{"compound": "Cd2TeSe", "space_group": "P3m1", "method": "GW (G₀W₀@r2SCAN)", "computed bandgap [eV]": 1.31}
{"compound": "IrV₂Te₆ (iridium vanadium telluride)", "space_group": "C2/m", "method": "DFT-HSE06", "computed bandgap [eV]": 0.00}
{"compound": "BaCo₂Si₂O₇", "space_group": "C2/c", "method": "DFT-HSE06", "computed bandgap [eV]": 4.61}
{"compound": "layered lithium chromite", "method": "DFT-HSE06", "computed bandgap [eV]": 4.97}
{"compound": "Y₄GaI₅ (yttrium gallium iodide)", "space_group": "C2/m", "method": "r2SCAN+rVV10", "computed bandgap [eV]": 0.00}
{"compound": "Y₄AsP₂", "space_group": "Cmcm", "method": "DFT-r2SCAN", "computed bandgap [eV]": 0.00}
{"compound": "SrNiP₂O₇", "space_group": "P2₁/c", "method": "DFT-HSE06", "computed bandgap [eV]": 5.08}
{"compound": "selenate jarosite RbFe₃(SeO₄)₂(OH)₆", "method": "DFT-HSE06", "computed bandgap [eV]": 3.29}
{"compound": "Ra₂Mn(OH)₆", "space_group": "P2₁/c", "method": "DFT-HSE06", "computed bandgap [eV]": 3.61}
{"compound": "Y₅As₂O₁₀Br", "space_group": "C2/m", "method": "DFT-HSE06", "computed bandgap [eV]": 4.13}
{"compound": "Sc2WO6", "space_group": "P42/mnm", "method": "DFT-HSE06", "computed bandgap [eV]": 3.95}
{"compound": "intermetallic Y₆AgAl", "space_group": "I4/mmm", "method": "DFT-r2SCAN", "computed bandgap [eV]": 0.00}
{"compound": "Y4CTe3", "space_group": "Cmmm", "method": "DFT-HSE06", "computed bandgap [eV]": 0.00}
{"compound": "C₆H₉NO₄", "space_group": "P2₁2₁2₁", "method": "DFT-HSE06", "computed bandgap [eV]": 6.10}
{"compound": "MgNiF₄ (magnesium nickel fluoride)", "space_group": "I4₁md", "method": "DFT-HSE06", "computed bandgap [eV]": 6.36}
{"compound": "Y6BiAs4", "space_group": "Cmcm", "method": "r2SCAN+rVV10", "computed bandgap [eV]": 0.00}
{"compound": "CeSbTe", "space_group": "Pnma", "method": "r2SCAN+rVV10", "computed bandgap [eV]": 0.00}
{"compound": "intermetallic Mg₂Au₈Al", "space_group": "Immm", "method": "DFT-r2SCAN", "computed bandgap [eV]": 0.00}
{"compound": "intermetallic FeCo₂Pt", "space_group": "I-4m2", "method": "DFT-r2SCAN", "computed bandgap [eV]": 0.00}
{"compound": "C14H12N2O4Pb", "space_group": "P-1", "method": "DFT-HSE06", "computed bandgap [eV]": 3.52}
{"compound": "Sc₄GeN₂S", "space_group": "P-6m2", "method": "DFT-r2SCAN", "computed bandgap [eV]": 0.00}
{"compound": "Li₄US₄ (lithium uranium sulfide)", "space_group": "C2/m", "method": "DFT-HSE06", "computed bandgap [eV]": 2.51}
{"compound": "NaSn(CO₃)(PO₄)", "space_group": "P2₁/m", "method": "DFT-HSE06", "computed bandgap [eV]": 5.39}
{"compound": "SrCaAg4", "space_group": "Imm2", "method": "DFT-r2SCAN", "computed bandgap [eV]": 0.00}
{"compound": "CsCeBr₄ (cesium cerium bromide)", "space_group": "Cmcm", "method": "r2SCAN+U", "computed bandgap [eV]": 2.11}
{"compound": "Ba2CaOsO6", "space_group": "Fm-3m", "method": "DFT-HSE06", "computed bandgap [eV]": 0.79}
{"compound": "cerium oxytelluride", "space_group": "I4/mmm", "method": "DFT-HSE06", "computed bandgap [eV]": 2.46, "observed": "band gap 2.1 eV (powder, diffuse reflectance)"}
{"compound": "RbKBeH₄ (rubidium potassium beryllium hydride)", "space_group": "Cmcm", "method": "DFT-HSE06", "computed bandgap [eV]": 5.40}
{"compound": "intermetallic TaAgAu₄", "space_group": "P4/mmm", "method": "DFT-r2SCAN", "computed bandgap [eV]": 0.00}
{"compound": "Na2ErYSe4", "space_group": "P2/m", "method": "DFT-HSE06", "remark": "4f levels left out", "computed bandgap [eV]": 2.66}
{"compound": "Li₂RaGeS₄", "space_group": "I-42m", "method": "DFT-HSE06", "computed bandgap [eV]": 3.36}
{"compound": "Sr₂InTeSe₅", "space_group": "Cmc2₁", "method": "DFT-HSE06", "computed bandgap [eV]": 0.00}